Computed values

monoclinic Na2IrO4 (No. 15) by HSE06 -> bandgap calculated with the HSE06 hybrid functional 2.01 eV
HgNb2S4 (R-3m) by r2SCAN+rVV10 -> enthalpy of formation -1.04 eV/atom
tetragonal VIr(1 1 0) slab by r2SCAN -> electron work function 4.62 eV
triclinic CuBrCl5 (No. 2) by r2SCAN+rVV10 -> mass per unit volume 2.76 g/cm^3, ΔE vs. competing phases 107 meV atom⁻¹, E_coh 2.07 eV/atom
trigonal Tl2Ca2SnS4 (No. 164) by r2SCAN+rVV10 -> mass per unit volume 5.25 g/cm^3, ΔE vs. competing phases 53 meV atom⁻¹, E_coh 4.08 eV/atom
trigonal Mn5P2Te2 (No. 164) by HSE06 -> highest magnetic moment on any atom 4.50 μB, J_s 0.00 T
monoclinic Be2InF7 (No. 12) by r2SCAN -> mass per unit volume 2.70 g/cm^3, ΔE vs. competing phases 43 meV atom⁻¹, E_coh 4.80 eV/atom
trigonal beryllium carbonate (No. 152), gap: HSE06, wavelength: 589, thickness: 500 by r2SCAN with independent particles and HSE06's gap, at long wavelengths -> static refractive index in the independent-particle approximation 1.64, Δn(ω→0) in the IPA 0.001
Ba4Mo13O14N7 (Pmna) by r2SCAN -> enthalpy of formation -1.74 eV/atom
orthorhombic Sm3Tl5 (No. 63) by the free ion's multiplets -> 300 K effective moment of the f-block ion in the free-ion limit 1.6 μB
tetragonal CsCdSb (No. 129) by HSEsol -> calculated band gap 0.00 eV
orthorhombic chromium oxide hydroxide (No. 29) by r2SCAN+rVV10 -> net spin moment 0.00 Bohr magnetons per atom
tetragonal Na2CuSiO4 (No. 84) by r2SCAN -> cell volume per atom 12.3 A^3/atom
monoclinic Cs2PtP2 (No. 12) by r2SCAN -> mass per unit volume 5.00 g/cm^3, ΔE vs. competing phases 55 meV atom⁻¹, E_coh 3.39 eV/atom
trigonal KSnP (No. 156) by HSEsol -> calculated band gap 1.50 eV
Cs2CdCrCl6 (I4/mmm) by r2SCAN+U+rVV10 -> mass per unit volume 3.90 g/cm^3, ΔE vs. competing phases 7 meV atom⁻¹
orthorhombic V2ClF5 (No. 44) by r2SCAN -> highest magnetic moment on any atom 1.52 μB, J_s 0.00 T, magnetic energy difference ΔE = E_other − E_FM (lowest-energy other order) -4 meV per magnetic atom
tetragonal europium diselenide (No. 140) by PBE -> mass per unit volume 6.56 g/cm^3, ΔE vs. competing phases 46 meV atom⁻¹, E_coh 3.76 eV/atom, N(E_F) 0.39 per eV per atom
tetragonal Ru2Be2Si (No. 139) by r2SCAN -> enthalpy of formation -0.21 eV/atom
monoclinic oxovanadium(IV) hydroxide (No. 15) by r2SCAN -> cell volume per atom 8.5 A^3/atom
RbCoAlAs2 (P42/mmc) by r2SCAN linear response, Monte Carlo -> AFM transition temperature T_N from linear-response J_ij 268 K
orthorhombic Rb2CrF4 (No. 64) by r2SCAN+U -> cell volume per atom 18.0 A^3/atom
MgPb5 (P4/mmm), no spin by r2SCAN -> calculated band gap 0.00 eV
NiCu2Zn (P4/mmm) by r2SCAN -> cell volume per atom 11.5 A^3/atom [observed: volume = 12.01 Å³/atom (diffraction)]
triclinic Cs2K4TlP3 (No. 1) by r2SCAN+rVV10 -> enthalpy of formation -0.39 eV/atom
monoclinic boric oxide (No. 8), nonmagnetic calculation by r2SCAN+rVV10 -> cell volume per atom 12.7 A^3/atom [observed: B2O3 (P3121): volume = 9.05 Å³/atom (diffraction)]
tetragonal NaLi2AlF6 (No. 86) by HSE06 -> calculated band gap 10.48 eV
tetragonal Cu2ZnTiS4 (No. 82) by r2SCAN -> mass per unit volume 4.06 g/cm^3, ΔE vs. competing phases 36 meV atom⁻¹, E_coh 4.12 eV/atom
tetragonal BeCdSi2P4 (No. 121) by PBE -> calculated band gap 0.83 eV
trigonal CsLi3Zn2Se4 (No. 164) by HSE06 -> calculated E_g^dir 2.20 eV
orthorhombic TlV2O5 (No. 59) by HSE06 -> calculated E_g^dir 1.60 eV
monoclinic palladium(II) selenite (No. 12) by HSE06+D3 -> calculated E_g^dir 2.54 eV, mass per unit volume 5.31 g/cm^3, ΔE vs. competing phases 3 meV atom⁻¹